DFT results

Calculations on C1 N1 Ta2 in P3m1 with optPBE-vdW yield a mean atomic volume of 13.8 Å3/atom.
Calculations on Mg4SSe2Te in P-4m2 (-0.8% uniaxial strain along [110]) with PBEsol yield a mean atomic volume of 26.8 Å3/atom.
With PBEsol, we obtain for Sc8In in I4/mmm a mean atomic volume of 23.2 Å3/atom.
Calculations on Ag2 Ge1 Hg1 S2 Te2 in C2 (-1.5% uniaxial strain along [010]) with PBEsol yield a mean atomic volume of 26.2 Å3/atom.
Calculations on Hf1 W1 in P4/nmm with HSE06 yield a mean atomic volume of 18.9 Å3/atom.
Calculations on Al1 Na1 O8 Se2 in C2/m with rMS-RPBEl yield a mean atomic volume of 14.1 Å3/atom.
Calculations on KN3 in R-3m with HSE06 yield a mean atomic volume of 20.9 Å3/atom. Experiment gives KN3 (I4/mcm) a volume of 16.62 Å³/atom (diffraction).
Calculations on Se2 Tl1 Y1 in P63/mmc with PET-OMAD-S (machine-learned potential) yield a mean atomic volume of 27.8 Å3/atom.
With r2SCAN+D3(BJ)-ATM, we obtain for S1 Se3 Si2 in C2 a mean atomic volume of 24.7 Å3/atom.
With OFR2, we obtain for TiNbVW in F-43m a mean atomic volume of 15.7 Å3/atom.
Calculations on Co2FeSi in Fm-3m with AM05 yield a mean atomic volume of 10.6 Å3/atom.
With PBEsol, we obtain for silver aluminum diselenide in P3m1 a mean atomic volume of 20.9 Å3/atom. Experiment gives AgAlSe2 (I-42d) a volume of 23.83 Å³/atom (diffraction).
Calculations on Ir1 Sr2 Zn1 in Cm with MACE-MPA-0 (machine-learned potential) yield a mean atomic volume of 32.9 Å3/atom.
With WC, we obtain for As1 Ba4 Br1 Cl1 Rh1 in P2/m a mean atomic volume of 33.8 Å3/atom.
Calculations on Ba2 Ca1 S1 Se3 Sn1 in Pm with r2SCAN yield a mean atomic volume of 31.0 Å3/atom.
Calculations on Ti2NiAu in P4mm (+1.2% biaxial strain in the (100) plane) with r2SCAN yield a mean atomic volume of 15.2 Å3/atom.
Calculations on HfNbCSb in P63mc with BEEF-vdW yield a mean atomic volume of 16.8 Å3/atom.
With MACE-MPA-0 (machine-learned potential), we obtain for TaCu in Cmcm a mean atomic volume of 15.1 Å3/atom.
With BEEF-vdW, we obtain for CuAl2-type Ta2Ni (-1.5% biaxial strain in the (001) plane) a mean atomic volume of 15.5 Å3/atom. When unstrained Ta2Ni (I4/mcm) is measured, the volume is 15.55 Å³/atom (diffraction).
Calculations on Sr2Zn3Ge in R-3m with optB88-vdW yield a mean atomic volume of 22.1 Å3/atom.
Calculations on Ag1 C2 Li1 in P-6m2 with r2SCAN yield a mean atomic volume of 16.4 Å3/atom.
Calculations on Ga2AlPAs2 in Cm with PBEsol yield a mean atomic volume of 21.9 Å3/atom.
With r2SCAN+SOC, we obtain for SnSi3Ge4 in P-43m a mean atomic volume of 23.0 Å3/atom.
With r2SCAN, we obtain for IrNi7 in Fm-3m a mean atomic volume of 11.1 Å3/atom.
With GAM, we obtain for Al3 Au1 Zr2 in R-3m a mean atomic volume of 17.7 Å3/atom.
Calculations on B2NP in P-4m2 (-3% biaxial strain in the (110) plane) with r2SCAN yield a mean atomic volume of 8.2 Å3/atom.
With PBEsol, we obtain for Ba3SiS5 in I4/mcm a mean atomic volume of 25.8 Å3/atom. When Ba3SiS5 (Pnma) is measured, the volume is 27.44 Å³/atom (diffraction).
Calculations on InLa2 in Cmcm with PET-MAD-S 1.6 (machine-learned potential) (remark: doubtful: it relaxed to a cell whose proportions differ from the given one's by over 8%) yield a mean atomic volume of 32.0 Å3/atom.
Calculations on Al3 Ti2 W1 in P-3m1 with PBEsol yield a mean atomic volume of 15.4 Å3/atom.
Calculations on C1 Ca1 Ni1 in P42/mmc with HSE06 yield a mean atomic volume of 15.8 Å3/atom.
Calculations on Au3 Zr1 in P63/mmc with AM05 yield a mean atomic volume of 18.1 Å3/atom.
Calculations on Ag2 Ge2 Sc1 Y1 in P3m1 with SevenNet-l3i5 (machine-learned potential) yield a mean atomic volume of 20.3 Å3/atom.